Computed values

1. monoclinic V2PO5 (space group C2/c): PBE+U largest spin moment on one atom 2.450 μB; vs measured: ordered moment = 1.2 μB (single crystal, for V, 4 K, single-crystal neutron diffraction)
2. tetragonal AgSe3 (space group P4/mmm): PBE+D4 (remark: without LO-TO splitting) highest zone-center phonon 211 cm⁻¹
3. monoclinic FeCo (space group C2/m): TPSS (remark: doubtful: it includes the strain energy of another functional's geometry) formation energy 0.0 eV per atom
4. monoclinic ordered ZnS0.75Te0.25 (space group Cm), pressure: 6 GPa: HSE06@PBE theoretical smallest direct gap 1.936 eV
5. trigonal AlTaTiC (space group P-3m1), ordered P-3m1 structure with 17% unlike-atom pairs: DFT (r2SCAN) (remark: doubtful: it includes the strain energy of another functional's geometry) formation energy -0.7 eV per atom
6. hexagonal Laves phase Fe2Nb: RPBE magnetic moment 0.9 μB per atom
7. rhombohedral VTaLiNaO6 (space group R3), +2.4% (11-20) biaxial strain, out-of-plane dimension fixed: DFT (LDA) (remark: doubtful) electron effective mass 1.89 electron masses
8. hexagonal SnSrNa2O4 (space group P-6m2): DFT (r2SCAN) theoretical band gap 0.6 eV
9. trigonal AgLiCl2 (space group P3m1): DFT (PBE) lowest optical phonon at the zone centre (negative if imaginary) 42.59 cm⁻¹, mean electronic relative permittivity 3.028
10. monoclinic GST-225 (space group Cm), uniaxially strained by +2.4% along [001]: DFT (PBEsol) longest distance from Te to its first shell of neighbours 3.258 Å, mean transverse strain -0.372 %
11. trigonal SnGe2S3 (space group P-3m1): DFT (PBE) volume 22 Å³ per atom
12. Sn2Si4C3Ge3 (space group P3m1), at 4 GPa: vdW-DF-cx density of states within about 0.4 eV of the Fermi level 0.267 states/eV per atom